DFT results

[PET-OMat-S (machine-learned potential)] Tl₅RbCl₅Br in Pmmm, orthorhombic, -1.6% biaxial strain parallel to (001): volume per atom = 35.3 Å^3/atom
[PET-OMAD-S (machine-learned potential)] AgCuO in Cmme, orthorhombic, under an applied pressure of 10 GPa: volume per atom = 12.4 Å^3/atom
[PET-OMAD-S (machine-learned potential)] InAlSe₃ in R3̄, rhombohedral: volume per atom = 22.8 Å^3/atom
[GGA-PBE] MgZnSe₂ in P3m1, trigonal: volume per atom = 25.2 Å^3/atom
[GGA-PBE] GaAlBi₂ in R3m, rhombohedral: volume per atom = 33.9 Å^3/atom
[GGA-PBEsol] WZ indium monophosphide, -2% biaxial strain parallel to (112̄0): volume per atom = 24.7 Å^3/atom; vs observed: unstrained InP (F-43m): volume = 25.27 Å³/atom (diffraction)
[PET-OMat-S+D3(BJ) (machine-learned potential)] Cs₂SrGeI₆ in P4/mmm, tetragonal, under an applied pressure of 1.5 GPa: volume per atom = 43.4 Å^3/atom
[SevenNet-0+D3(BJ) (machine-learned potential)] Sr₂ZrHfO₆ in Pmm2, orthorhombic: volume per atom = 14.3 Å^3/atom
[MACE-MPA-0 (machine-learned potential)] wurtzite boron monoarsenide in P6₃mc, hexagonal: volume per atom = 14.1 Å^3/atom; vs observed: BAs (F-43m): volume = 13.63 Å³/atom (diffraction)
[PBE+D3(BJ)] TaWS₂Se₂ in P3m1, trigonal: volume per atom = 19.3 Å^3/atom
[rev-vdW-DF2] MnFeSe₂ in P4̄m2, tetragonal, -1.2% biaxial strain parallel to (001): volume per atom = 17.8 Å^3/atom
[WC] caesium silver antimony iodide in P4/mmm, tetragonal, +1.2% biaxial strain parallel to (100): volume per atom = 43.6 Å^3/atom
[GGA-PBE] Zn₃P₂O₈ in C2/c, monoclinic, uniaxial [010] strain of +2.4%: volume per atom = 13.8 Å^3/atom; vs observed: unstrained Zn3P2O8 (C2/c): volume = 12.80 Å³/atom (diffraction)
[GGA-PBE] Nb2VPd7Ni2 in Pmmn: volume per atom = 14.7 Å^3/atom
[DFT-LDA] TaNbC₂ in P6̄m2, hexagonal: volume per atom = 11.1 Å^3/atom
[GGA-PBE] Y2Ni3Si5 in Ibam: volume per atom = 15.1 Å^3/atom
[GGA-PBEsol] BiTaO4 in C2/c: volume per atom = 13.1 Å^3/atom; vs observed: BiTaO4 (Pnna): volume = 13.72 Å³/atom (diffraction)
[SevenNet-0 (machine-learned potential)] copper in Fm3̄m, cubic: volume per atom = 11.8 Å^3/atom; vs observed: volume = 11.83 Å³/atom (diffraction)
[r²SCAN] Ga₂PAs in P3m1, trigonal: volume per atom = 21.5 Å^3/atom
[PET-MAD-S 1.6 (machine-learned potential)] IrPd₂NiGe₂ in P4̄m2, tetragonal, uniaxial [001] strain of +0.8%: volume per atom = 14.5 Å^3/atom
[r²SCAN] MoAg in Cmmm, -0.8% biaxial strain in the (100) plane: volume per atom = 16.1 Å^3/atom
[GGA-PBEsol] Ta₅MoN₆ in P6̄m2, hexagonal: volume per atom = 10.5 Å^3/atom
[GGA-PBE] Cu₂ZnZrS₄ in I4̄, tetragonal: volume per atom = 20.3 Å^3/atom
[MACE-MPA-0 (machine-learned potential)] TiNbVN₃ in Imm2, orthorhombic, +4.5% biaxial strain parallel to (100): volume per atom = 10.2 Å^3/atom